MACE-MPA-0 (machine-learned potential) gives monoclinic ordered Hf0.5Zr0.5Ta2MoC3 (Pm) (under biaxial strain of +0.75% in the (010) plane) a strain energy of 2.251 meV per atom and an average in-plane stress (tensile positive) of 3.827 GPa.
Experimentally, InAs (F-43m) has a volume of 27.79 Å³/atom (diffraction). HSE06 gives NaCl-type indium arsenide an average volume per atom of 22.9 Å3/atom.
PBEsol gives monoclinic SrN6 (P2_1/m) (+1.5% [100] uniaxial strain, lateral dimensions fixed) an optical absorption threshold at 10 per micron of 4.276 eV, a reflectivity at 589 nm of 13.44 %, a real part of the complex refractive index at 589 nm of 2.158, a k at 589 nm of 0.000, a real part of the complex refractive index at 193 nm of 0.539 and a k at 193 nm of 1.724.
PBEsol predicts that Cu3GeO4 (I-42m) has a magnetization M of 0.12 Bohr magnetons per atom.
r2SCAN gives Ag2Cu2Al (Imm2) (-3% uniaxial strain along [100], other dimensions held) (remark: doubtful) a strain energy of 8.041 meV per atom.
MS2 gives Ti4Ru8SnGe3 (Pm-3m) a calculated E_gap of 0.23 eV.
When unstrained ZnO (wurtzite, P63mc) is measured, the band gap is 3.35 eV (300 K, direct). LDA (VWN) predicts that wurtzite zinc oxide (P6_3mc) (+0.75% [11-20]/[1-100] shear strain) has a calculated E_gap of 0.72 eV.
r2SCAN predicts that rhombohedral ScAsO3 (R3m) has an enthalpy of formation of -2.54 eV/atom.
r2SCAN gives Mn4FeGa (C2/m) a DOS within ~0.2 eV of E_F of 0.695 states/eV per atom, a spin polarization P close to the Fermi level of -52.78 % and a largest on-site spin moment of 3.604 Bohr magnetons.
MACE-MPA-0 (machine-learned potential) gives rhombohedral Co3MoSi4 (R3) (under biaxial strain of -1.5% in the (10-10) plane) an average volume per atom of 11.6 Å3/atom.
PBEsol predicts that monoclinic In2Sc2P3F3 (C2) has an enthalpy of formation of -1.68 eV/atom.
r2SCAN gives Ag5Ga3 (C2/m) a DOS within ~0.2 eV of E_F of 0.248 states/eV per atom.
vdW-DF-cx gives monoclinic VZrHfTe6 (Cm) (ferromagnetic configuration) a magnetization M of 0.17 Bohr magnetons per atom.
As measured, FePd3 (AuCu3 type, Pm-3m) has an ordered moment of 2.73 μB (for Fe, literature value, atomic order possibly incomplete). PBEsol predicts that L12 FePd3 (Pm-3m) (spins ferromagnetic) has a DOS within ~0.4 eV of E_F of 1.043 states/eV per atom, a spin polarization P close to the Fermi level of -51.13 % and a largest on-site spin moment of 3.244 Bohr magnetons.
PBEsol gives orthorhombic FeMgLiO3 (Imm2) (-1.5% [001] uniaxial strain) (remark: doubtful: it relaxed to a cell whose proportions differ from the given one's by over 8%) an electron effective mass m* of 2.53 m₀.
PET-OMat-S (machine-learned potential) gives orthorhombic Ga2Cu3Ni3 (Pmmm) (under biaxial strain of -1.5% in the (010) plane) an average volume per atom of 11.7 Å3/atom.
In experiments on unstrained BaNb2O6 (C2221), the band gap is 3.84 eV (powder, diffuse reflectance). HSE06 predicts that orthorhombic BaNb2O6 (barium metaniobate) (Pmma) (under biaxial strain of +0.8% in the (010) plane) has a calculated E_gap of 3.22 eV.
PET-OMAD-S (machine-learned potential) gives cubic CuMo3 (Pm-3n) a shear modulus (VRH average) of 98.67 GPa, a Young's modulus (Voigt–Reuss–Hill average) of 259.1 GPa, an elastic stiffness constant C11 of 423.4 GPa, an elastic stiffness constant C12 of 134.6 GPa, an elastic stiffness constant C44 of 76.15 GPa and a Poisson's ratio from the Hill-averaged bulk and shear moduli of 0.313.
PBE0 predicts that orthorhombic CH4N2Se (Pmc2_1) has a calculated minimum direct band gap of 4.767 eV.
SevenNet-0 (machine-learned potential) predicts that orthorhombic RuTaTi2 (Ama2) has an average volume per atom of 16.1 Å3/atom.
PET-OMAD-S (machine-learned potential) predicts that rhombohedral VNb6 (R-3) has an average volume per atom of 16.9 Å3/atom.
HSE06 gives SrIr2SiGe (I4mm) a DOS within ~0.2 eV of E_F of 0.203 states/eV per atom, a shear modulus (VRH average) of 89.77 GPa, a Young's modulus (Voigt–Reuss–Hill average) of 213.9 GPa, an elastic stiffness constant C11 of 280.7 GPa, an elastic stiffness constant C12 of 91.63 GPa and an elastic stiffness constant C13 of 57.70 GPa.
HSE06 gives G-phase Al12Mn (under biaxial strain of -0.75% in the (001) plane) a calculated E_gap of 0.00 eV.
MS2 predicts that SrAlGeH (P3m1) (+2% biaxial strain in the (10-10) plane) has a calculated E_gap of 0.83 eV.
PET-OMAD-S (machine-learned potential) predicts that tetragonal ordered K0.5Na0.5AlGe (P4mm) (at a pressure of 2 GPa) (remark: without LO-TO splitting) has an ω_max(Γ) of 329 cm⁻¹.
r2SCAN predicts that monoclinic BeCd3S2Te2 (Pm) (under biaxial strain of +0.75% in the (001) plane) has a calculated E_gap of 0.84 eV.
PBEsol gives monoclinic Ga3Ir2Mg2 (C2/m) a DOS within ~0.2 eV of E_F of 0.378 states/eV per atom.
SCAN+rVV10 predicts that monoclinic SnAuAgO2 (C2/c) has an electron effective mass m* of 0.42 m₀.
r2SCAN predicts that CaRhInSn (Cmc21) (at 2 GPa) has an a-axis length of 4.364 angstrom, a lattice parameter b of 10.51 angstrom, a c of 7.546 angstrom, a ρ of 7.222 g cm⁻³, an avg. NN distance r_NN of 2.766 angstrom and a mean Rh-site bond distance (CN = 9) of 2.857 angstrom.
When Cu3AsS4 (Pmn21) at ambient pressure is measured, the volume is 18.37 Å³/atom (diffraction). r2SCAN gives tetragonal Cu3AsS4 (at a pressure of 4.5 GPa) an average volume per atom of 17.2 Å3/atom.
HSE06 gives rhombohedral PdSrH6 (R-3m) an enthalpy of formation of -0.30 eV/atom.
rev-vdW-DF2 gives trigonal ZrLi2Br6 (P-31m) a calculated E_gap of 2.62 eV.